formula; space group; case; functional; remark; result; observed
Al2NP; R3m; (11-20) surface, 5.2 Å film; DFT (PBEsol); -; "mean nearest-neighbour (NN) spacing 1.970 Å; height difference between the highest and lowest nuclei in the film 4.315 Å; min. internuclear distance 1.810 Å"; -
Na2CdSiO4; C2221; neutral O vacancy (site 2 of 2), 32-atom cell, from the pure elements; MACE-MPA-0 (machine-learned potential); -; formation energy 4.91 eV; -
cubic ordered Sn0.375Si0.125Ge0.5; P-43m; -; DFT (r2SCAN); -; formation energy referenced to the F-43m phases of SiGe and SnGe 32.89 meV per atom; -
rhombohedral ordered In0.5Ga0.5P (11-20) surface; R-3m; d_slab = 5.6 Å; DFT (r2SCAN); -; surface formation energy 0.80 J/m²; -
tetragonal NbWO4 (100) surface; P-42_1m; d_slab = 9.9 Å; DFT (PBEsol); -; "mean nearest-neighbour (NN) spacing 1.939 Å; height difference between the highest and lowest nuclei in the film 10.02 Å; min. internuclear distance 1.873 Å"; -
monoclinic ordered KTa0.5Nb0.5O3; Pm; neutral oxygen vacancy (site 2 of 5), 30-atom simulation cell; DFT (PBEsol); doubtful; "total spin moment per cell 0.440 μ_B; maximum site-projected spin moment 0.078 μ_B"; -
rhombohedral MnNiAs2O6; R3m; -; DFT (PBEsol); doubtful: the cell and its end members may not have kept one structure; formation energy referenced to the R3m phases of MnAsO3 and NiAsO3 -40.32 meV per atom; -
WSi2; -; film with its surfaces parallel to the (001) planes, ≈12 Å thick, Si → Ge substitution at the outermost Si sites; DFT (PBEsol); -; workfunction 4.53 eV; -
cubic HfSn3C4; P-43m; -; HSE06@PBE; -; "computed max. energy gap near EF 2.706 eV; computed highest occupied to lowest unoccupied eigenvalue gap 2.706 eV"; -
tetragonal K2PtCl4; P4/mmm; antimony-for-platinum substitution, substituted fraction x = 1/4; DFT (LDA); -; "total spin moment per cell 1 μ_B; maximum site-projected spin moment 0.294 μ_B"; -
zinc-blende HgSe (110) surface; -; d_slab = 10.9 Å; hybrid DFT (HSE06); -; computed Eg 1.01 eV; bulk HgSe (F-43m): band gap 0.0 eV (zero-gap material)
trigonal TaWMoP3; P3m1; neutral interstitial hydrogen, 24-atom simulation cell; DFT (PBEsol); -; D(E) averaged from about 0.4 eV below to about 0.4 eV above EF 0.399 states/eV per atom; -
orthorhombic CoAuIn2; Cmmm; -; DFT (PBEsol); -; computed Eg 0.00 eV; -
SnGeO4; P-421m; (100) surface, 6.9 Å film; DFT (PBEsol); -; electron affinity χ 6.24 eV; -
rhombohedral CdSnF6; R-3; gallium-for-cadmium substitution, substituted fraction x = 1/4; DFT (PBEsol); -; "unit cell dimension a 5.329 Å; relative change in volume per atom -2.038 %"; -
skutterudite EuRu4P12; -; osmium-for-ruthenium substitution, substituted fraction x = 1/8; DFT (LDA); doubtful; "D(E) averaged from about 0.4 eV below to about 0.4 eV above EF 0.370 states/eV per atom; spin polarisation of the electronic states near the Fermi level 45.23 %"; -
LuB2; -; film with its surfaces parallel to the (11-20) planes, ca. 10 Å thick; DFT (LDA); -; workfunction 3.67 eV; -
trigonal Ta6CN2; P-31m; neutral carbon antisite on the nitrogen site, supercell size: 27 atoms, reference: pure elements; DFT (PBEsol); doubtful: it includes the strain energy of another functional's geometry; formation energy 1.52 eV; -
tetragonal ordered MgSn0.5Si0.5N2 (100) surface; I-4; d_slab = 7.1 Å; DFT (PBE); doubtful: it includes the strain energy of another functional's geometry; surface formation energy 2.82 J/m²; -
Cs3KTa2Cl12; P-4m2; -; PET-OMat-S (machine-learned potential); -; volume per atom 32.3 Å^3/atom; -
sphalerite-type CdTe; -; -; DFT (LDA); -; birefringence Δn (ne − no) 0.000; -
monoclinic ordered Ba0.5Sr0.5Cd2P2; C2/m; neutral interstitial copper, supercell size: 30 atoms, reference: pure elements; DFT (PBE); doubtful: it includes the strain energy of another functional's geometry; formation energy 1.69 eV; -
3C-SiC (110) surface; F-43m; 10.8 Å slab, dangling bonds saturated with H; PBE+D3; -; ionization energy 5.08 eV; -
TaTe2; R-3m; sheet, 3 layers; DFT (PBE); -; computed Eg 0.00 eV; bulk TaTe2 (C2/m): band gap 0 eV (metallic, no gap)
chalcopyrite CuGaS2 (110) surface; I-42d; d_slab = 5.7 Å; DFT (PBE); -; surface formation energy 0.40 J/m²; -
GaSb; -; film with its surfaces parallel to the (110) planes, ≈9 Å thick, Sb → P substitution at the outermost Sb sites; DFT (LDA); -; electron affinity χ 4.70 eV; -
monoclinic Mn3Cu2AuSn2; Pm; -; MACE-MPA-0 (machine-learned potential); -; volume per atom 15.9 Å^3/atom; -
trigonal ordered Ga0.5Al0.5N; P3m1; neutral aluminum antisite on the gallium site, supercell size: 36 atoms, reference: pure elements; DFT (PBEsol); doubtful: it includes the strain energy of another functional's geometry; formation energy -1.86 eV; -
tetragonal ZrO2 (100) surface; -; d_slab = 14.3 Å; DFT (PBEsol); doubtful: the cells may differ in a second way, such as a distortion that only some of them made, so their differences needn't come from the stated change; "mean nearest-neighbour (NN) spacing 2.035 Å; height difference between the highest and lowest nuclei in the film 13.10 Å; min. internuclear distance 1.995 Å"; -
rhombohedral ordered Mg0.5Zn0.5Se (11-20) surface; R3m; d_slab = 8.3 Å; HSE06@PBE; -; ionization energy 6.64 eV; -
rhombohedral AsSbSeTe2; R3m; free-standing 2D crystal, 2-layer; PBE+D3(BJ); -; ionization energy 4.73 eV; -
rhombohedral Ga4PbSi; R3m; cadmium-for-lead substitution, substituted fraction x = 1/4; PET-OMAD-S (machine-learned potential); -; ΔE_sub -0.11 eV; -